Computed values

Crystal; Space group; Case; observed; Method; Remark; Result
rocksalt SrPo; -; (1 1 0)-oriented surface, 11.9 Å thick; -; rev-vdW-DF2; -; electron affinity 3.27 eV
Sc2ZrNiAu2Al3; -; slab model of the (010) surface, approximately 12 Å in thickness, {10-10}-oriented in the parent hexagonal frame, silver in place of the outermost gold; -; GGA-PBEsol; -; "mean distance to the nearest neighbour 2.624 Å; height between the outermost atoms 10.89 Å; distance from a replaced site to the nearest atom of the rest of the film 2.767 Å"
Mg2Cd3S4Te; R3m; -; -; HSE06; -; computed band gap 1.25 eV
keatite (SiO2); -; substitutional Al impurity at the Si site (site 1 of 2), site fraction 1/12; -; r²SCAN; -; "net spin moment of the cell 1 μB; largest spin moment on one atom 0.149 μB"
MgPtCuIn; F-43m, No. 216; (1 1 0)-oriented surface, 4.5 Å thick; -; r2SCAN+SOC; -; surface energy 1.00 J/m²
Hf2TaSe3Te3; P3m1; neutral Hf vacancy (next to 6 Te), 36-atom cell, from the pure elements; -; TM; doubtful: it includes the strain energy of another functional's geometry; formation energy 4.37 eV
Cr4GeC2P; P-6m2, No. 187; substitutional As impurity at the P site, site fraction 1/4; -; GGA-PBEsol; doubtful; substitution energy 0.70 eV
Zr4Nb2C3N3; C2/m, No. 12; substitutional Hf impurity at the Zr site, site fraction 1/12; -; HSE03; -; density of states within about 0.4 eV of the Fermi level 0.221 states/eV per atom
W2Al; P-3m1; -; -; SevenNet-l3i5 (machine-learned potential); without LO-TO splitting; highest zone-center phonon 286 cm⁻¹
ZrFe6Ge6; P6/mmm, No. 191; -; -; r²SCAN; not the ground state; computed band gap 0.00 eV
PdAu2Al6; Immm, No. 71; (1 0 0)-oriented surface, 6.3 Å thick; -; GGA-PBEsol; doubtful; density of states within about 0.2 eV of the Fermi level 0.344 states/eV per atom
In6TeS2Se3; -; substitutional Cl impurity at the Se site (site 1 of 3) in a sheet, doped with 16.7% chlorine; -; mBEEF; -; "computed widest gap near the Fermi level 1.801 eV; computed gap between filled and empty levels 0.000 eV"
HgPb2Br4; C2/m, No. 12; (0 0 1)-oriented surface, 7.2 Å thick; -; PET-MAD-S 1.6 (machine-learned potential); -; surface energy 0.15 J/m²
Rb3LaCl6; C2/m, No. 12; (0 1 0)-oriented surface, 16.0 Å thick; -; HSE06; -; electron affinity 1.76 eV
Ta4Ni3; Cmmm, No. 65; neutral Ni-on-Ta antisite defect (14-fold site), in the nickel-rich limit, using a cell of 28 atoms; -; HSE06; doubtful: it includes the strain energy of another functional's geometry; formation energy -0.10 eV
orthorhombic LaScO3; Pnma; P substituting for O (5-fold site), 4.17% P; undoped LaScO3 (Pnma): band gap = 6.0 eV (onset of optical conductivity); B3LYP; -; "computed widest gap near the Fermi level 2.487 eV; computed gap between filled and empty levels 1.871 eV; net spin moment of the cell 1 μB; largest spin moment on one atom 0.462 μB"
Pt3AgAu; Cm, No. 8; -; -; GGA-PBEsol; -; "density 18.95 g/cm³; mean distance to the nearest neighbour 2.777 Å; lattice constant a 4.818 Å; lattice constant b 8.342 Å; lattice constant c 11.76 Å; β of the conventional cell 97.95 °"
ScCoFeGe2; I-4m2, No. 119; -; -; r²SCAN; -; bulk modulus 150 GPa
Ti6GaN; -; (11-20) film, about 12 Å thick (on the ordered crystal's own axes); -; r²SCAN; -; work function 3.70 eV
Y2IrRh3Ge4; C222, No. 21; substitutional Bi impurity at the Ge site (next to 1 Ge and 4 Rh), site fraction 1/12; -; GGA-PBEsol; -; substitution energy 2.02 eV
ThPtIn; P-62m; neutral Th vacancy, 27-atom cell; -; GGA-PBEsol; -; density of states within about 0.4 eV of the Fermi level 0.588 states/eV per atom
Sr2ZrTiO6; C2/m, No. 12; neutral missing Zr atom, 40-atom supercell; -; r²SCAN; doubtful: the moment doesn't fit the electron count, so bands are partly filled on this k-mesh; "computed widest gap near the Fermi level 2.362 eV; computed gap between filled and empty levels 0.000 eV"
MnSbS2Br; C2/m, No. 12; substitutional Cr impurity at the Mn site (next to 4 Br and 2 S), doped with 16.7% chromium; -; revTPSS; -; "net spin moment of the cell 29 μB; largest spin moment on one atom 4.430 μB"
Ga3Al5As7Sb; Cm, No. 8; substitutional Hg impurity at the Ga site (site 2 of 3), site fraction 1/6; -; PBEsol+D3; doubtful: it includes the strain energy of another functional's geometry; substitution energy 1.27 eV